Simulation summary

HfZrNbS6 (P312), sheet, 1 layer | HSE06+D3(BJ) | theoretical band gap 0.00 eV
TlLaSSe (R3m) | DFT-HSE06 | theoretical band gap 2.53 eV
TiHf2O6 (P4_2/mnm), (001) surface, 4.7-Å-thick slab | HISS | theoretical band gap 4.03 eV
MgAu2ZnAl (P3m1), (11-20) surface, 8.9 Å film | MVS | theoretical band gap 0.00 eV
Ni2Pd4Ge2Si (Amm2), (010) surface, 21.7-Å-thick slab | HISS | theoretical band gap 0.00 eV
Ba3SiO (Pnma) | HISS | theoretical band gap 0.80 eV [lab value: band gap = 0.62 eV (orthorhombic inverse perovskite, ceramic, 300 K, diffuse reflectance)]
MgAgCu (P4/nmm), (001) surface, 10.0 Å film | DFT-HSE06 | theoretical band gap 0.00 eV
Zr4CSb2As (P-3m1), (11-20) surface, 9.0-Å-thick slab | DFT-HSE06 | theoretical band gap 0.00 eV